Computed values

formula  space group  system  functional  remark  result  experiment
A15 Ti₃Ir  Pm3̄n  -  revPBE+D3  -  lattice constant a 4.913 Å  a = 5.002 Å (diffraction)
Cs₂CuCl₄  Pnma  -  HSE06+D3  -  theoretical least direct gap 2.55 eV  -
KFeO2  Pbca  -  vdW-DF-cx  -  theoretical band gap 1.7 eV  -
Ca₄GdO(BO₃)₃  Cm  -  PBE0  -  formation energy -3.1 eV per atom  -
BiMn₂O₅  Pbam  -  PBE0  -  theoretical least direct gap 3.66 eV  band gap 1.2 eV (approximate value)
wolframite-type MgWO₄  -  -  rev-vdW-DF2  -  formation energy -2.6 eV per atom  formation enthalpy -1515.9 kJ/mol (298.15 K, emf)
1T-SnSe2  P-3m1  -  r2SCAN+rVV10  -  theoretical least direct gap 1.45 eV  smallest direct gap 1.62 eV (CdI2 type (C6), direct transition, optical absorption)
O3-LiCoO₂  -  -  r2SCAN+D4  -  formation energy -1.8 eV per atom  formation enthalpy -678.1 kJ/mol (powder, 298 K, high-temperature oxide melt drop solution calorimetry)
Ag3VO4  C2/c  on the r2SCAN structure  DD-r2SCANH with spin-orbit coupling  -  theoretical least direct gap 2.81 eV  -
orthorhombic PdSe₂  Pbca  -  revTPSS  -  volume 22 Å³ per atom  volume 21.20 Å³/atom (diffraction)
HgCr2S4  Fd-3m  -  r2SCAN+rVV10  -  cohesive energy 3.80 eV per atom  -
cubic Laves phase TmPt₂  -  -  rVV10  -  lattice constant a 7.719 Å  a = 7.556 Å (MgCu2 type (C15))
Cs₃Sb₂Br₉  P3̄m1  -  BEEF-vdW  -  theoretical band gap 2.1 eV  optical gap 2.52 eV (powder, absorption edge)
hP12-WB2  P63/mmc  -  r2SCAN  -  cohesive energy 7.10 eV per atom  -
Ni₂SiO₄  Fd3̄m  -  LDA  -  lattice constant a 7.923 Å  a = 8.042 Å (spinel, X-ray powder diffraction)
diamond (C)  -  -  PBE0  -  static dielectric constant 6  static permittivity 5.5 (diamond, undoped)
alunite (KAl₃(SO₄)₂(OH)₆)  -  -  PBE0  -  theoretical least direct gap 8.98 eV  -
full-Heusler Co₂TiGa  -  -  MS2  -  formation energy -0.6 eV per atom  formation enthalpy -216.8 kJ/mol (powder, 298 K, high-temperature direct synthesis calorimetry)
olivine Tm₂ZnS₄  -  -  PBE+D3  -  lattice constant a 13.217 Å; lattice constant b 7.705 Å; lattice constant c 6.234 Å  a = 13.308, b = 7.769, c = 6.285 Å (diffraction, on the paper's own axes)
rock-salt EuSe  Fm3̄m  -  LDA  the same as without the splitting, since it is a metal in LDA  highest phonon at Γ with LO-TO splitting 160 cm⁻¹  zone-centre LO phonon 182 cm⁻¹ (cubic, 300 K, IR measurement)
defect stannite HgIn₂Te₄  -  using the r2SCAN-rVV10 relaxed structure  r2SCANh  -  theoretical band gap 1.3 eV  band gap 0.9 eV (defect stannite, single crystal, 300 K, direct, E perpendicular to c, electroreflectance)
Ta₂AlC MAX phase  P6₃/mmc  -  MS2  -  bulk modulus 208 GPa  bulk modulus 251 GPa (by compression in a diamond-anvil cell)
Cs₂In₂(Te₄O₁₀)(TeO₃)₂  P1̄  -  MS2  -  volume 18 Å³ per atom  volume 17.95 Å³/atom (298 K, diffraction)
3R-CuGaO₂  -  -  rev-vdW-DF2  without LO-TO splitting  highest zone-center phonon frequency 690 cm⁻¹  highest zone-centre phonon 729 cm⁻¹ (rhombohedral delafossite, Raman spectroscopy)
tolbachite (CuCl2)  C2/m  -  HSE06+D3  -  theoretical least direct gap 2.89 eV  -
perovskite SmCrO₃  -  -  HSE06+D3  -  formation energy -3.1 eV per atom  -
alpha-Cr  -  -  r2SCAN+rVV10  -  cohesive energy 3.75 eV per atom  cohesive energy 397.2 kJ/mol
InSb₂Se₄Br  C2/m  -  PBE0  -  volume 29 Å³ per atom  volume 27.35 Å³/atom (293 K, diffraction)
SiB6  Pm-3m  -  optB88-vdW  -  lattice constant a 4.139 Å  a = 4.13 Å (diffraction)
wulfenite (PbMoO₄)  -  -  HSE06+D3  D3 may have made this false  bulk modulus 74 GPa  bulk modulus 70.71 GPa (298 K, adiabatic, Hill average from single-crystal elastic constants, ultrasonic pulse)
α-NaVO₃  -  -  B3LYP  -  volume 15 Å³ per atom  NaVO3 (Cc): volume 13.74 Å³/atom (diffraction)
delafossite CuInO₂  -  -  RPBE  -  volume 15 Å³ per atom  volume 13.60 Å³/atom (diffraction)